Simulation summary

Compound & Space group & System & Method & Remark & Result & observed \\
\hline
L10 CoPt & - & spin-polarized, FM & DFT-PBE & - & net magnetic moment 1.17 μB per atom & CoPt (P4/mmm): net moment 1.2 μB/atom \\
tetragonal Cd₄S₃SnTe₂ & I4mm & constrained to the Pb₄SnS₃Te₂ lattice & DFT-PBE & - & density of states within about 0.2 eV of the Fermi level 0.274 states/eV per atom & - \\
hexagonal scandium cobalt phosphide (ScCo₃P₂) & P6/mmm & - & DFT (r2SCAN) & - & density of states within about 0.2 eV of the Fermi level 0.487 states/eV per atom; spin polarisation near the Fermi level 23.71 %; largest spin moment on one atom 0.051 μB & - \\
orthorhombic AsGaInSb & Pmm2 & (001) plane strained biaxially by -1.5% & DFT-PBEsol & - & calculated band gap 0.00 eV & - \\
SrHfTe6 & - & sheet, +2% biaxial strain in its plane & DFT-PBE & - & density of states within about 0.2 eV of the Fermi level 0.418 states/eV per atom & - \\
tetragonal CoCu₂Sn intermetallic & P4mm & - & PET-OMat-S (machine-learned potential) & - & bulk modulus 123 GPa & - \\
BrGaS & - & ultrathin sheet, isotropic in-plane strain of +0.5% & DFT-PBEsol & - & electron affinity 4.86 eV & - \\
trigonal BGa₂P₃ & P3m1 & - & DFT (r2SCAN) & - & formation energy -0.28 eV per atom & - \\
monoclinic lithium gold oxide (LiAuO₂) & C2/c & - & DFT-PBEsol & doubtful & hole mass (harmonic mean over directions) 1.659 m_e & - \\
trigonal Ge₂SeSnTe₂ & P3m1 & +1.8% shear, axes [0001] and [11̄00] & DFT (LDA) & - & mean distance to the nearest neighbour 2.820 Å; shortest distance from Sn to its first shell of neighbours 2.821 Å; longest distance from Sn to its first shell of neighbours 2.829 Å & - \\
In3GaSe4 & P3m1 & - & GW (G0W0 from PBEsol) & - & calculated smallest direct gap 0.936 eV & - \\
Al6P5As & Cm & - & MACE-MPA-0 (machine-learned potential) & - & bulk modulus 77 GPa & - \\
Ga2B2N3As & Pmm2 & at 2 GPa & DFT (r2SCAN) & doubtful & hole mass (harmonic mean over directions) 0.380 m_e & - \\
rutile (titanium dioxide) & - & +3% biaxial strain parallel to (100), zero out-of-plane strain & GFN1-xTB (tight binding) & - & energy relative to the unstrained cell 17.64 meV/atom; mean in-plane stress, positive in tension 9.572 GPa & - \\
triclinic copper tungstate & P1̄ & -1% [010] uniaxial strain & DFT-PBE & - & volume 11.8 Å³ per atom & unstrained CuWO4 (P-1): volume 11.10 Å³/atom (diffraction) \\
tetragonal Mn₆PtNi intermetallic & P4/mmm & - & DFT (LDA) & - & net magnetic moment 0.15 μB per atom & - \\
pyrite-type osmium ditelluride & - & - & DFT-PBE & doubtful & density of states within about 0.4 eV of the Fermi level 0.099 states/eV per atom & - \\
monoclinic Ge₂Ni₃PdSi₂ & Pm & at 10 GPa & DFT-PBEsol & - & calculated band gap 0.00 eV & - \\
rhombohedral manganese tin titanium oxide (MnSnTi₂O₆) & R3 & constrained to the MnCoTi₂O₆ lattice & DFT (LDA) & - & largest spin moment on one atom 4.465 μB & - \\
trigonal ReRu intermetallic & P3̄m1 & - & DFT-PBE & - & lattice constant a 2.748 Å; lattice constant c 8.771 Å; density 16.64 g/cm³; mean distance to the nearest neighbour 2.669 Å; shortest distance from Ru to another atom 2.669 Å & - \\
tetragonal Hg₂SSe & P4/mmm & - & BLYP & doubtful: it includes the strain energy of another functional's geometry & formation energy -0.14 eV per atom & - \\
Cu2In2HfSnO8 & Imm2 & - & DFT (r2SCAN) & - & volume 12.8 Å³ per atom & - \\
tetragonal CdMgSeTe & P4/mmm & constrained to the HgMgSeTe lattice & DFT-PBEsol & - & mean distance to the nearest neighbour 2.877 Å; mean distance from the Cd site to its 6 nearest neighbours 2.901 Å & - \\
monoclinic CN₂Zr₃ & C2/m & - & BLYP & doubtful: it includes the strain energy of another functional's geometry & formation energy -1.67 eV per atom & - \\
Ba2TiPbO6 & Fm-3m & - & DFT-PBEsol & - & volume 14.1 Å³ per atom & - \\
orthorhombic GeO₄Ti & Cmmm & - & hybrid DFT (HSE06) & - & calculated band gap 2.91 eV & - \\
hexagonal octalithium stannate & P6₃cm & - & HSE06@PBE & - & calculated band gap 4.07 eV & - \\
cubic barium titanate & - & (001) plane strained biaxially by -2.4% & DFT (LDA) & - & mean electron effective mass 0.52 electron masses & unstrained BaTiO3 (P4mm): electron mass 6.5 m_e \\
Sr2BiVO6 & I4mm & - & PBE+U & - & lattice constant a 5.713 Å; lattice constant c 9.912 Å & - \\
trigonal cesium rubidium hafnium fluoride (CsRbHfF₆) & P3m1 & - & PET-MAD-S 1.6 (machine-learned potential) & without LO-TO splitting & highest zone-center phonon frequency 567 cm⁻¹ & - \\
strontium oxide & - & ultrathin sheet & HSE06@PBE & - & calculated band gap 3.41 eV & - \\
tetragonal CGe₃ & P4̄m2 & +1% [100] uniaxial strain & GFN1-xTB (tight binding) & - & volume 18.4 Å³ per atom & - \\